Heusler AlMn2V(110) (slab thickness = 8.2 Å) was studied in DFT (PBE) (remark: doubtful), where its calculated electronic band gap equals 0.00 eV.
Within DFT (PBE), rhombohedral InAuSe2(11-20) in R3m (slab thickness = 6.5 Å) is found to have a calculated electronic band gap of 0.36 eV.
rhombohedral B2NP in R3m was studied in DFT-LDA, where its calculated electronic band gap equals 0.31 eV.
orthorhombic Zn2Mg3O5(001) in Immm (slab thickness = 15.1 Å) was studied in HSE06 hybrid DFT, where its calculated electronic band gap equals 2.74 eV.
The (010) surface of Ti2TaMo3 in Cmmm (6.9 Å film) was studied in DFT (PBEsol), where its calculated electronic band gap equals 0.00 eV.
monoclinic AlGa2InP4(010) in Cm (slab thickness = 9.8 Å) was studied in r2SCAN meta-GGA, where its calculated electronic band gap equals 1.90 eV.
The (010) surface of HfSnO4 in Cmmm (6.9 Å film) was studied in r²SCAN+rVV10, where its calculated electronic band gap equals 3.34 eV.
ZrTiV2Co4Si4 in Pm was studied in DFT-LDA, where its calculated electronic band gap equals 0.00 eV.
monoclinic Zr3HfO8 in C2/m was studied in PBE0, where its calculated electronic band gap equals 6.09 eV.
An ultrathin sheet of trigonal PtSeTe in P3m1 (2 layers thick) was studied in DFT (PBE), where its calculated electronic band gap equals 0.00 eV.
Within DFT-LDA, γ-copper(I) chloride is found to have a calculated electronic band gap of 0.54 eV. When it is measured, the band gap is 3.39 eV (2 K).
Within HSE06@PBE, alpha-quartz silica(0001) in P3_221 (slab thickness = 5.5 Å) is found to have a calculated electronic band gap of 5.42 eV. Experimentally, bulk SiO2 (α-quartz, P3121) has a band gap of 8.9 eV.
The (110) surface of zinc-blende CdS in F-43m (10.3 Å film) was studied in PW91, where its calculated electronic band gap equals 1.65 eV. As measured, bulk CdS (sphalerite, F-43m) has a band gap of 2.4 eV.
Within revPBE+D3(BJ), rock salt rubidium hydride(110) (slab thickness = 12.6 Å) (remark: doubtful) is found to have a calculated electronic band gap of 2.60 eV. Experimentally, bulk RbH (Fm-3m) has a band gap of 4.91 eV (powder, optical transmission).
Within DFT (PBEsol), the (111) surface plane of cubic zirconium (Zr) in Fm-3m (slab thickness = 10.3 Å) is found to have a calculated electronic band gap of 0.00 eV. Measurements on bulk Zr (hexagonal, P63/mmc) find a band gap of 0 eV (a metal, no gap).
A sheet of Ge2Al2Se5 in P-3m1 (2 layers) was studied in r2SCAN meta-GGA (remark: doubtful: the gap is so narrow that the bands may be crossed or inverted), where its calculated electronic band gap equals 0.06 eV.
Within r2SCAN meta-GGA, the (001) surface plane of orthorhombic indium(I) iodide (InI) in Cmcm (slab thickness = 4.7 Å) is found to have a calculated electronic band gap of 2.29 eV.
Within HSE06 hybrid DFT, tetragonal TiZrSr2O6 in P4mm is found to have a calculated electronic band gap of 4.05 eV.
An ultrathin sheet of 2H-tin disulfide in P-3m1 (3 layers thick) was studied in DFT (PBE), where its calculated electronic band gap equals 1.42 eV. Experiment gives SnS2 (P-3m1) a band gap of 2.27 eV (monolayer).
Sr4TeS3 in Pm-3m was studied in DFT (PBEsol), where its calculated electronic band gap equals 2.02 eV.
Within PBEsol+D3, an ultrathin sheet of monoclinic H4CdZnO4 in P2/m (2 layers thick) is found to have a calculated electronic band gap of 2.20 eV.
Within DFT (PBE), tetragonal NiCoFe2(110) in P4/mmm (slab thickness = 5.4 Å) is found to have a calculated electronic band gap of 0.00 eV.
β-gallium oxide(110) in C2/m (slab thickness = 12.0 Å) was studied in DFT (PBE) (remark: doubtful: the cells may differ in a second way, such as a distortion that only some of them made, so their differences needn't come from the stated change), where its calculated electronic band gap equals 1.85 eV. In the lab, bulk Ga2O3 (β, C2/m) shows a band gap of 4.6 eV.
The (10-10) surface plane of hexagonal tin carbide (SnC) in P6_3mc (H-terminated 6.2 Å slab) was studied in HSEsol, where its calculated electronic band gap equals 3.10 eV.
Within HSE06 hybrid DFT, rhombohedral CdMgTe2(11-20) in R3m (slab thickness = 4.6 Å) is found to have a calculated electronic band gap of 3.19 eV.
The (010) surface of AlH3 in Pnnm (11.1 Å film) was studied in DFT-LDA, where its calculated electronic band gap equals 2.56 eV. Experiment gives bulk AlH3 (R-3c) an optical gap of 3.72 eV (powder, UV-vis diffuse reflectance absorption edge).
hexagonal Ca4As2Se in P-6m2 was studied in HSE06@PBE, where its calculated electronic band gap equals 1.78 eV.
Within rev-vdW-DF2, a sheet of Ge3SSeTe in P3m1 (3 layers) is found to have a calculated electronic band gap of 0.00 eV.
Within DFT (PBE), the (010) surface of InGaN2 in R-3m (7.9 Å film) is found to have a calculated electronic band gap of 0.00 eV. When In0.5Ga0.5N (alloy, wurtzite, P63mc) is measured, the band gap is 1.75 eV (film, 295 K, optical absorption).
MnP-type palladium monogermanide(100) in Pnma (slab thickness = 11.4 Å) was studied in DFT (PBE), where its calculated electronic band gap equals 0.00 eV.
Within RPBE, tetragonal CuZrSiAs(100) in P4/nmm (slab thickness = 3.6 Å) is found to have a calculated electronic band gap of 0.00 eV.
A sheet of CNH6F in R3m (3 layers) was studied in HSEsol, where its calculated electronic band gap equals 2.26 eV.